Calculated properties

Task: estimate the r2SCAN result for Nb4S3Se5 in P3m1 (+3% biaxial strain in the (0001) plane, other dimensions held).
Answer: calculated E_gap 0.00 eV

Q: What does GLLB-SC give for monoclinic AlGa5In2N8 in No. 8 (+4.5% biaxial strain in the (100) plane, other dimensions held)?
A: The calculated E_gap is 1.83 eV.

Q: What does PBE give for cubic Bi3Y4Sb in No. 221?
A: The calculated E_gap is 0.00 eV.

Task: estimate the r2SCAN result for orthorhombic NiRu5Ge3Si3 in No. 44 (+2.4% uniaxial strain along [010], other dimensions held).
Answer: calculated E_gap 0.00 eV

Q: What does HSE06 give for rhombohedral cadmium metastannate in No. 155 (+3% biaxial strain in the (0001) plane, other dimensions held)?
A: The calculated E_gap is 1.78 eV.
When unstrained CdSnO3 (Pnma) is measured, the band gap is 3.0 eV (powder).

Q: What does PBE+D3(BJ) give for Al4Se3S in P-6m2?
A: The calculated E_gap is 1.15 eV.

Task: estimate the PBEsol result for orthorhombic HfErC4 in No. 47 (+1.5% biaxial strain in the (010) plane).
Answer: calculated E_gap 0.00 eV

Q: What does HSE06 give for rhombohedral sodium niobium oxide in No. 160 (+0.75% biaxial strain in the (0001) plane)?
A: The calculated E_gap is 3.82 eV.
As measured, unstrained NaNbO3 (Pbcm) has a band gap of 3.26 eV.

Task: estimate the GW (G₀W₀@PBE) result for tetragonal scandium tantalate in No. 115.
Answer: calculated E_gap 3.96 eV

Q: What does PBEsol give for wolframite-type nickel(II) tungstate?
A: The calculated E_gap is 0.31 eV.
In the lab, it shows a band gap of 3.0 eV (monoclinic wolframite, powder, 300 K, optical absorption).

Task: estimate the r2SCAN result for tetragonal sodium tetrathiostannate in No. 114 (-1% uniaxial strain along [110]).
Answer: calculated E_gap 2.56 eV
In the lab, unstrained Na4SnS4 (tetragonal, second modification) shows a band gap of 3.25 eV.

Q: What does PBE+D3 give for orthorhombic SnK2Te3 in No. 64 (-2.25% biaxial strain in the (010) plane, other dimensions held)?
A: The calculated E_gap is 0.81 eV.

Task: estimate the optB88-vdW result for rhombohedral ordered HgS0.5Te0.5 in No. 160 (+1.5% uniaxial strain along [11-20], other dimensions held).
Answer: calculated E_gap 0.00 eV

Q: What does GFN1-xTB (tight binding) give for a two-dimensional crystal of WSSe?
A: The calculated E_gap is 2.10 eV.

Task: estimate the r2SCAN result for trigonal RuMoN2 in No. 156 (at 10 GPa).
Answer: calculated E_gap 0.00 eV

Q: What does HSE06@PBE give for trigonal ordered MoS1.5Te0.5 in No. 156?
A: The calculated E_gap is 0.84 eV.